Computed values

Q: What does r²SCAN give for yttrium monosilicide in Fm3̄m, no. 225?
A: The DOS near EF (about ±0.2 eV) is 0.836 states/eV per atom and the average electron speed at the Fermi level is 5.841 10⁵ m/s.

As measured, unstrained SiC (8-layer polytype, P63mc) has a band gap of 2.8 eV (optical).
Q: What does PBEsol give for 14H-silicon carbide in P3m1, no. 156 ((101̄0) in-plane biaxial strain of +3%)?
A: The calculated energy band gap is 1.31 eV.

As measured, In0.5Ga0.5P (alloy, F-43m) has a band gap of 1.9 eV (298 K, direct, random alloy (disordered Ga/In)).
Task: estimate the GW (G0W0 from PBE) result for ordered In₀.₅Ga₀.₅P in P3m1, no. 156.
Answer: calculated Eg^dir 1.391 eV

Task: estimate the MACE-MPA-0 (machine-learned potential) result for ordered Sn₀.₂Ge₀.₈O in I4/mmm, no. 139 (remark: doubtful: it relaxed to a cell whose proportions differ from the given one's by over 8%).
Answer: average volume per atom 16.2 Å³ per atom

Task: estimate the MACE-MPA-0 (machine-learned potential) result for Al₂Ir in P4/mmm, no. 123.
Answer: ΔHf -0.68 eV/atom

Q: What does rigid-ion Morse (force field) give for Ni₄TiGeO₈ in F4̄3m, no. 216 ((111) in-plane biaxial strain of +0.75%)?
A: The E_strain is 1.290 meV/atom and the avg. in-plane stress (+ = tension) is 2.623 GPa.

Task: estimate the LDA result for WMo3C4 in P63/mmc (+2.4% biaxial strain in the (0001) plane, other dimensions held).
Answer: DOS near EF (about ±0.4 eV) 0.367 states/eV per atom, E_strain 29.64 meV/atom and avg. in-plane stress (+ = tension) 18.31 GPa

Q: What does PBEsol give for W₂GeSiO₈ in Pmmm, no. 47?
A: The DOS near EF (about ±0.4 eV) is 0.296 states/eV per atom.